- BiMnO<sub>3</sub> (C2/c, #15): PBE+U net spin moment 0.80 Bohr magnetons per atom; vs measured: saturation moment per atom 0.72 μB (monoclinic distorted perovskite, ceramic, 5 K, magnetometry)
- GdAgGe (P-62m): r2SCAN+D3 (remark: in its own antiferromagnetic order) net spin moment 0.00 Bohr magnetons per atom
- Ba<sub>2</sub>YCu<sub>4</sub>O<sub>8</sub> (Cmmm, #65): HSE06 net spin moment 0.07 Bohr magnetons per atom
- MnNi (P4/mmm, #123): LDA (remark: in its own antiferromagnetic order) net spin moment 0.00 Bohr magnetons per atom
- YbPO4 (I41/amd): vdW-DF-cx net spin moment 0.17 Bohr magnetons per atom
- IrSi3 (P63mc): vdW-DF-cx net spin moment 0.00 Bohr magnetons per atom
- CuFeSe<sub>2</sub> (P-42m, #111): vdW-DF-cx (remark: in its own antiferromagnetic order) net spin moment 0.00 Bohr magnetons per atom
- YFe<sub>3</sub> (R-3m, #166): rVV10 net spin moment 1.26 Bohr magnetons per atom; vs measured: saturation moment per atom 1.25 μB
- rutile-type RuO<sub>2</sub>: r2SCAN0 (remark: in its own antiferromagnetic order) net spin moment 0.00 Bohr magnetons per atom
- α-Fe: revTPSS net spin moment 2.14 Bohr magnetons per atom; vs measured: saturation moment per atom 2.2 μB (bcc)
- Ni<sub>2</sub>MnGa (Fm-3m, #225): r2SCAN0 net spin moment 1.50 Bohr magnetons per atom; vs measured: saturation moment per atom 1.05 μB
- ferroselite (FeSe<sub>2</sub>): rev-vdW-DF2 net spin moment 0.00 Bohr magnetons per atom